Simulation summary

According to HSE06, a neutral interstitial boron atom in Al4 Ca2 Ga3 Mg1 [#115] (30-atom cell) has an electronic density of states near the Fermi level (within about 0.4 eV) of 0.234 states/eV per atom.

At the HSE06 level, sulfur-site phosphorus (site 2 of 2) in Cu2 Hg1 S3 Sn1 Te1 [#8] (1 in 12) shows a substitution energy of 1.43 eV.

At the PBEsol+D3 level, cubic GaN shows a cell volume per atom of 11.7 Å3/atom. As measured, GaN (P63mc) has a volume of 11.52 Å³/atom (diffraction).

At the LDA level, Ge3 Se4 Sn2 Te1(010) surface [#8] (8.2 Å film) (remark: doubtful: it includes the strain energy of another functional's geometry) shows a surface energy of 0.43 J m⁻².

According to PBEsol, Co3 Mo4 [#191] has a B_0 of 291 GPa.

According to PBEsol, Cu3N [Pm-3m] has a cell volume per atom of 13.4 Å3/atom. In experiments on Cu3N (Pm-3m), the volume is 13.87 Å³/atom (diffraction).

According to optB88-vdW, calcium-site zirconium in Ba2 Ca1 Mg3 [#123] (25% Zr) has an electronic density of states near the Fermi level (within about 0.4 eV) of 0.890 states/eV per atom.

At the LDA level, In1 Pt2 Sb1 Sr1 [#11] shows a calculated bandgap of 0.00 eV.

At the r2SCAN level, CaSnSe2 [P4/mmm] shows a cell volume per atom of 26.8 Å3/atom.

At the PBEsol level, antimony-site sulfur in As1 Bi2 Sb1 Sc4 [#10] (1 in 4) shows an electronic density of states near the Fermi level (within about 0.4 eV) of 0.313 states/eV per atom.

According to HISS, Hf3Zn2 [P4/mmm] has a calculated bandgap of 0.00 eV.

At the r2SCAN level, lead-site tin in O5 Pb1 Sr4 [#79] (1 in 4) shows a calculated largest energy gap near the Fermi level of 2.813 eV and a calculated E_LUMO − E_HOMO of 2.813 eV.